Formula	Symmetry	System	Functional	Remark	ΔEf [eV per atom]	measured
SnNbS4	C2/m	two-dimensional structure, 1 layer	r2SCAN+D3(BJ)	-	-0.76	-
MgV4S8	F-43m	-	DFT-PBEsol	-	-1.03	-
Pt2ZrMg3	Pmc2_1	-	DFT-r2SCAN	-	-0.78	-
RhO2	Pa-3	-	DFT-HSE06	doubtful: it includes the strain energy of another functional's geometry	-0.63	RhO2 (P42/mnm): formation enthalpy = -244.9 kJ/mol (powder, 298.15 K, solid-state EMF cell)
Co3Si	I4/mcm	-	DFT-HSE06	doubtful: it includes the strain energy of another functional's geometry	-0.18	-
Be3Se2S	C2/m	-	DFT (LDA)	-	-0.83	-
Cu3AsTe4	Pmn21	-	r2SCAN+SOC	doubtful: it includes the strain energy of another functional's geometry	-0.05	-
BaAs2P	C2/m	-	r2SCAN+SOC	doubtful: it includes the strain energy of another functional's geometry	-0.80	-
HfCu2S2Se	C2/m	-	SevenNet-0 (machine-learned potential)	-	-0.84	-
PtPdSe2S2	C2/m	-	r2SCAN+D3(BJ)	-	-0.38	-
TiZr2HfSi8	Amm2	-	WC	doubtful: it includes the strain energy of another functional's geometry	-0.67	-
CoRh2Ru	R-3m	-	MACE-MPA-0 (machine-learned potential)	-	0.09	-
Mg8Ru4Al3In	Imm2	-	DFT-PBEsol	-	-0.13	-
Pd3Sb2	Ibam	-	DFT-r2SCAN	-	-0.43	-
Bi3Mg2Sr4P	Cm	-	PET-OMat-S (machine-learned potential)	-	-0.81	-
AlGa3Zr3	C2/m	-	DFT-HSE06	doubtful: it includes the strain energy of another functional's geometry	-0.69	-
AgNb3	Fm-3m	-	RPA@r2SCAN	-	0.28	-
Sr8SnPbO12	R-3	-	MS2	-	-2.57	-
weberite Ca2Sb2O7	-	-	SevenNet-0 (machine-learned potential)	-	-2.19	-
Sn3Pb5S2Se4Te2	I4/mmm	-	DFT-PBEsol	-	-0.43	-
AlNiRh2	Fm-3m	-	OFR2	doubtful: it includes the strain energy of another functional's geometry	-0.49	-
Zn3BPO7	Cm	-	DFT-PBEsol	-	-1.98	-
Ni6Si7Ge	Pm	-	PET-OMat-S (machine-learned potential)	-	-0.33	-
YLa3Sb4	Cmmm	-	PET-OMat-S (machine-learned potential)	-	-1.23	-
AlNiPt2Co2	P4mm	-	DFT (LDA)	doubtful: it includes the strain energy of another functional's geometry	-0.23	-
FeBaP	P4/nmm	-	DFT-PBEsol	-	-0.85	-
Ni2CoFe	P-3m1	-	DFT-r2SCAN	doubtful: it includes the strain energy of another functional's geometry	0.01	-
Al4Ga2Ba	Cmmm	-	DFT (LDA)	-	-0.25	-
InZr4Ge	P4/mcc	-	r2SCAN+D3(BJ)-ATM	-	-0.54	-
CoRu5Ni2Cu6	Amm2	-	SevenNet-0 (machine-learned potential)	-	0.19	-
W3Ta4Ti4	C2/m	-	DFT-HSE06	doubtful: it includes the strain energy of another functional's geometry	0.00	-
In3ZnBa	I4mm	-	DFT-r2SCAN	-	-0.48	-